When LaCrCl3F3 [Fmm2] is calculated with PBEsol+U, the atomic volume is 24.4 Å3/atom.

We ran SevenNet-0+D3(BJ) (machine-learned potential) on MgHg4Se4Te [I-4m2] and found that its atomic volume is 29.9 Å3/atom.

We ran PET-MAD-S 1.6 (machine-learned potential) on InGaP2 [Cm] and found that its atomic volume is 22.9 Å3/atom.

When MoGeO4 [I41md] is calculated with r²SCAN, the atomic volume is 10.4 Å3/atom.

When LaYIrGa [Amm2] is calculated with r²SCAN, the atomic volume is 24.2 Å3/atom.

When InGaS3 [Cc] is calculated with r²SCAN, the atomic volume is 24.5 Å3/atom.

As measured, YbGa (P4/mmm) has a volume of 22.97 Å³/atom (diffraction). When YbGa [Pm-3m] is calculated with r²SCAN, the atomic volume is 22.4 Å3/atom.

In experiments on CdP2 (Pna21), the volume is 23.07 Å³/atom (diffraction). We ran PBEsol on cadmium diphosphide [Pna21] and found that its atomic volume is 22.9 Å3/atom.

When Ba4GaFeSe2 [Pm] is calculated with PBEsol, the atomic volume is 35.3 Å3/atom.

We ran PBEsol on IrPdNi2Si2 [P4mm] and found that its atomic volume is 12.2 Å3/atom.

We ran PET-OMat-S (machine-learned potential) on IrNi5 [Cm] and found that its atomic volume is 11.6 Å3/atom.

We ran PBEsol on TaW2B4 [Immm] and found that its atomic volume is 9.7 Å3/atom.

When Rb2ScAlF4Cl4 [I4/mmm] is calculated with SCAN+rVV10, the atomic volume is 20.7 Å3/atom.

We ran MS1 on CaMgNbN3 [C2] and found that its atomic volume is 14.1 Å3/atom.

When MoIr2 [Pnma] is calculated with PBEsol, the atomic volume is 14.3 Å3/atom.

Experiment gives SnO2 (P42/mnm) a volume of 11.91 Å³/atom (diffraction). We ran PBEsol+D3 on SnO2 [P-3m1] and found that its atomic volume is 13.0 Å3/atom.

When Ti5Pt [Cmmm] is calculated with r²SCAN, the atomic volume is 16.4 Å3/atom.

We ran PBEsol on Sc4Ru3Si [P4/mmm] and found that its atomic volume is 16.2 Å3/atom.

We ran r²SCAN on Ti3NbSi2 [Fmm2] and found that its atomic volume is 15.6 Å3/atom.

We ran OFR2 on La2Al2SiGeO10 [C2] and found that its atomic volume is 11.6 Å3/atom.

We ran r²SCAN on W2PdPt5 [C222] and found that its atomic volume is 15.2 Å3/atom.

When AgIn2 (I4/mcm) is measured, the volume is 22.17 Å³/atom (diffraction). When φ-AgIn2 is calculated with r²SCAN, the atomic volume is 22.4 Å3/atom.

When V4Cr5 [I4/mmm] is calculated with r²SCAN, the atomic volume is 12.1 Å3/atom.

When Ni3Te2Se4 [C2/m] is calculated with r²SCAN, the atomic volume is 19.3 Å3/atom.

We ran r²SCAN+SOC on Y2InP [R-3m] and found that its atomic volume is 26.3 Å3/atom.

We ran SevenNet-l3i5 (machine-learned potential) on Hf12TeS3 [P1] and found that its atomic volume is 19.9 Å3/atom.

When InSb2 [P6/mmm] is calculated with PBEsol, the atomic volume is 26.9 Å3/atom.

We ran MACE-MPA-0 (machine-learned potential) on Co3Si [Pm-3m] and found that its atomic volume is 10.5 Å3/atom.

We ran WC on KHg4Bi3 [P4/mmm] and found that its atomic volume is 30.6 Å3/atom.

We ran HISS on CuAuAg7 [P312] and found that its atomic volume is 17.1 Å3/atom.

When Hg2ZnO3 [Cmc21] is calculated with r²SCAN+D3(BJ), the atomic volume is 15.2 Å3/atom.

Experiment gives K4ZnP2 (R-3m) a volume of 34.53 Å³/atom (diffraction). We ran PET-MAD-S 1.6 (machine-learned potential) on K4ZnP2 [R-3m] and found that its atomic volume is 34.0 Å3/atom.